DFT results

Crystal & Symmetry & System & Method & Remark & Work function Φ [eV] & measured \\
\hline
TaMo2 & Fmmm & (100) surface, 7.9 Å film & DFT-PBEsol & - & 4.0 & - \\
(010)-oriented pyrite-type palladium diselenide surface & - & slab thickness = 12.5 Å & DFT-PBE & - & 4.9 & PdSe2 (puckered pentagonal layered, Pbca): work function 4.88 eV (film, 20 layers, Kelvin probe force microscopy) \\
monoclinic TaSn3Se8 (tantalum tin selenide) & P2/m & ultrathin sheet, N = 2 layers & DFT-PBEsol & - & 5.3 & - \\
Re & P63/mmc & (10-11) surface, 8.7 Å film & DFT-PBEsol & - & 4.5 & Re (hcp, P63/mmc): work function 4.95 eV (polycrystal, approximate) \\
(100)-oriented orthorhombic ordered Ta0.5Nb0.5Sb surface & Imm2 & slab thickness = 5.5 Å & DFT-PBEsol & - & 4.3 & - \\
orthorhombic PtPdGe2 (platinum palladium germanide) & Pmc21 & (010)-oriented surface, slab thickness = 6.3 Å & WC & - & 4.8 & - \\
(110)-oriented CsCl-type PdAl surface & - & slab thickness = 10.8 Å & optB88-vdW & - & 4.7 & - \\
HfSnS2Se2 & - & Sb substituting for Sn in a sheet, 16.7% Sb & DFT-PBEsol & - & 6.1 & - \\
(10-10)-oriented ruthenium surface & - & slab thickness = 11.6 Å & DFT-PBE & - & 4.8 & work function 4.6 eV (single crystal, (10-10) face, recommended from several methods) \\
Ta2WN3 (tantalum tungsten nitride) & - & film with its surfaces parallel to the (10-10) planes, ≈9-Å-thick layer with the outermost N substituted by C, indices in the ordered crystal's lattice basis & DFT-PBE & - & 4.6 & - \\
CrCo2 & I4/mmm & (110) surface, 10.4 Å film & DFT-PBEsol & doubtful & 4.9 & - \\
trigonal Co2AlSi2 (cobalt aluminum silicide) & P-3m1 & (0001)-oriented surface, slab thickness = 13.9 Å & DFT-PBEsol & - & 5.0 & - \\
rhombohedral PbSnTe2 (lead tin telluride) & R-3m & (11-20)-oriented surface, slab thickness = 6.8 Å & DFT-PBE & - & 4.4 & - \\
thorium diantimonide & - & film with its surfaces parallel to the (100) planes, about 9 Å thick, with bismuth in place of the outermost antimony & DFT-PBEsol & - & 4.7 & - \\
orthorhombic PtSi & Pnma & (100) surface, 5.6 Å film & revPBE & - & 5.1 & PtSi (Pnma): work function 5.4 eV (300 K) \\
(001)-oriented rock-salt thorium mononitride surface & - & slab thickness = 12.8 Å & DFT (LDA) & - & 2.2 & ThN (Fm-3m): work function 3.1 eV \\
(010)-oriented orthorhombic Ta-W-Mo compound TaWMo surface & Fmm2 & slab thickness = 9.2 Å & DFT (LDA) & - & 4.5 & - \\
orthorhombic Ta2VC3 (tantalum vanadium carbide) & Immm & (010)-oriented surface, slab thickness = 6.5 Å & DFT-PBE & - & 3.8 & - \\
(0001)-oriented trigonal tellurium surface & P3121 & slab thickness = 14.0 Å & hybrid DFT (HSE06) & - & 4.7 & Te (P3121): work function 4.8 eV (photoelectric) \\
ScTaPd2Sn2 & R3m & (11-20) surface, 6.7 Å film & DFT-PBE & - & 4.3 & - \\
(010)-oriented orthorhombic Zr3CN2 surface & Immm & slab thickness = 6.9 Å & DFT-PBE & - & 2.5 & - \\
(100)-oriented C54 titanium digermanide surface & Fddd & slab thickness = 4.9 Å & DFT (LDA) & - & 4.9 & - \\
hexagonal NbSSe & P63mc & ultrathin sheet, N = 4 layers & rev-vdW-DF2 & doubtful & 6.1 & - \\
RuCoGeSi & - & film with its surfaces parallel to the (100) planes, ≈14-Å-thick layer with the outermost Ge substituted by Pb, indices in the ordered crystal's lattice basis & DFT-PBEsol & - & 3.9 & - \\